DFT results

crystal	symmetry	case	method	remark	net magnetization [Bohr magnetons per atom]	observed
monoclinic chromium(II) iodide	P21, monoclinic	under biaxial strain of +4.5% in the (010) plane	HSE06	-	0.0	-
MoAsF	P-6m2	-	PBE+D3(BJ)	-	0.1	-
tetragonal Cs6CoZnCl10	I-42m, tetragonal	-	PBEsol	-	0.2	-
orthorhombic YReMn11	Imm2, orthorhombic	-	PBE	-	0.1	-
tetragonal Mn2NiCd	P4/mmm, tetragonal	-	vdW-DF2	-	2.0	-
W3Mo2CrN6	C2/m	-1.2% biaxial strain in the (001) plane	r²SCAN+rVV10	-	0.0	-
Co2Ag3Cu	P2/m	-	r2SCAN	-	0.6	-
monoclinic MoIrSe4	P2/m, monoclinic	-	rVV10	-	0.2	-
β-FeB	Pnma	+2% biaxial strain in the (001) plane	PBE	-	0.6	unstrained FeB (FeB type, Pnma): saturation moment per atom 0.56 μB (bulk magnetic measurements)
monoclinic Li2Ni2SeO6	C2/m, monoclinic	-	r2SCAN	-	0.0	-
Cr2Te3	R-3	-	r2SCAN	-	1.2	CrTe1.5 (alloy, P-31c): saturation moment per atom 0.72 μB (5 K, magnetisation isotherm)
trigonal CoPt2Ni	P3m1, trigonal	under biaxial strain of -3% in the (0001) plane	WC	-	0.8	-
CuZn2I6	-	isolated sheet	PBE	doubtful	0.0	-
tetragonal strontium iron niobate	P4/mmm, tetragonal	-	r2SCAN	-	0.5	-
Mn2CoPd	P4/mmm	-	PBE	-	2.3	-
orthorhombic Rb2MnTe2	Ibam, orthorhombic	-	r2SCAN	-	1.0	-
hexagonal CoCuIn	P63/mmc, hexagonal	-	PBEsol	-	0.4	-
crednerite CuMnO2	-	strained +3.6% in shear between [001] and [010]	r2SCAN	not the ground state	1.0	-
cubic BaCu3Ru4O12	Im-3, cubic	-	PBE	-	0.2	-
trigonal CoRu2	P-3m1, trigonal	-	PBE	-	0.3	-
MnB2	P6/mmm	+2.25% shear strain between [11-20] and [0001]	SCAN	not the ground state	0.7	unstrained MnB2 (P6/mmm): saturation moment per atom 0.19 μB (per Mn atom, corrected for Mn3B4 impurity)
trigonal Sc5NiN6	P-3m1, trigonal	-	LDA	-	0.1	-
tetrataenite (NiFe)	-	under biaxial strain of +2% in the (001) plane	LDA	-	1.6	unstrained Fe0.5Ni0.5 (alloy, Fm-3m): saturation moment per atom 1.56 μB (single crystal, 300 K, disordered, volume magnetization)
trigonal CoAg2Al5	P-3m1, trigonal	[0001] axis strained uniaxially by -0.8%	MS2	-	0.1	-